{"formula": "tetragonal Cs2SF4Cl2", "sg": "No. 87", "xc": "HSE03", "volume [Å³/atom]": 28}
{"formula": "NbMo2Se2Te4", "sg": "P3m1", "case": "at 4.5 GPa", "xc": "rVV10", "density of states within about 0.2 eV of the Fermi energy [states/eV per atom]": 0.435}
{"formula": "trigonal MgCdZn2Te4", "sg": "No. 156", "xc": "PBEsol", "remark": "without LO-TO splitting", "ω_max(Γ) [cm-1]": 273}
{"formula": "trigonal CsKLi2Te2", "sg": "No. 164", "xc": "LDA", "computed band gap Eg [eV]": 2.5}
{"formula": "tetragonal Rb2YH5", "sg": "No. 107", "xc": "r2SCAN", "remark": "doubtful: it relaxed to a cell whose proportions differ from the given one's by over 8%", "computed band gap Eg [eV]": 3.3}
{"formula": "AlB2-type ScB2", "case": "(0001)-plane biaxial strain: +0.8%", "experiment": "unstrained ScB2 (P6/mmm): volume 10.08 Å³/atom (diffraction)", "xc": "LDA", "volume [Å³/atom]": 10}
{"formula": "monoclinic InGaP2O8", "sg": "No. 5", "xc": "HSE06", "formation enthalpy [eV per atom]": -2.2}
{"formula": "tetragonal BeHgPb2As4", "sg": "No. 121", "xc": "PET-MAD-S 1.6 (machine-learned potential)", "remark": "without LO-TO splitting", "ω_max(Γ) [cm-1]": 482}
{"formula": "orthorhombic Be2SnZn2S5", "sg": "No. 44", "xc": "mBJ", "average electron effective mass [mₑ]": 0.47}
{"formula": "trigonal In2Ga2AsP3", "sg": "No. 156", "case": "in the In2Al2AsP3 lattice", "xc": "PET-OMAD-S (machine-learned potential)", "remark": "without LO-TO splitting", "ω_max(Γ) [cm-1]": 351}
{"formula": "ZrSi2", "sg": "P6422", "xc": "HISS+SOC", "density of states within about 0.2 eV of the Fermi energy [states/eV per atom]": 0.304}
{"formula": "Ca3SnSe4", "sg": "P4/mmm", "case": "at 1 GPa", "xc": "HSE06", "(V − V0)/V0 [%]": -1.858}
{"formula": "Co2Cu2Al", "sg": "I4/mmm", "xc": "EAM (force field)", "polycrystalline shear modulus in the Voigt-Reuss-Hill approximation [GPa]": 30.13, "E_VRH [GPa]": 81.70, "C11 [GPa]": 111.4, "C12 [GPa]": 97.34, "C13 [GPa]": 94.80, "C33 [GPa]": 91.58}
{"formula": "D022 NbPd3", "experiment": "volume 14.90 Å³/atom (diffraction)", "xc": "PBEsol", "volume [Å³/atom]": 15}
{"formula": "orthorhombic CaScNi2Al4", "sg": "No. 38", "case": "in the YScNi2Al4 lattice", "xc": "r2SCAN-L", "density of states within about 0.2 eV of the Fermi energy [states/eV per atom]": 0.506}
{"formula": "chalcopyrite ZnSnN2", "xc": "HSE06", "computed band gap Eg [eV]": 1.2}
{"formula": "B19 TiPt", "xc": "PBEsol", "formation enthalpy [eV per atom]": -1.0}
{"formula": "monoclinic Ca2Ti2SnSiO10", "sg": "No. 5", "case": "(010)-plane biaxial strain: +0.75%", "xc": "r2SCAN", "min. optical phonon freq. at Γ (imag. as negative) [cm-1]": -155.5}
{"formula": "monoclinic RbBe2F5", "sg": "No. 5", "xc": "PBEsol", "formation enthalpy [eV per atom]": -3.2}
{"formula": "orthorhombic LaY2Ga", "sg": "No. 25", "xc": "r2SCAN", "remark": "doubtful: it relaxed to a cell whose proportions differ from the given one's by over 8%", "volume [Å³/atom]": 29}
{"formula": "beta-TeO3", "case": "(10-10)-plane biaxial strain: +1.6%", "experiment": "unstrained TeO3 (R-3c): volume 11.35 Å³/atom (diffraction)", "xc": "r2SCAN", "volume [Å³/atom]": 12}
{"formula": "alpha-BeO", "case": "uniaxial [0001] strain of -0.75%", "xc": "Tersoff (force field)", "E_strained − E_unstrained [meV per atom]": 0.637, "applied uniaxial stress (σ > 0 for tension) [GPa]": -3.678}
{"formula": "rhombohedral LaCo4Al3", "sg": "No. 166", "xc": "PBEsol", "volume [Å³/atom]": 14}
{"formula": "tetragonal Ca2SrHf2O7", "sg": "No. 139", "xc": "PET-MAD-S 1.6 (machine-learned potential)", "min. optical phonon freq. at Γ (imag. as negative) [cm-1]": -98.00}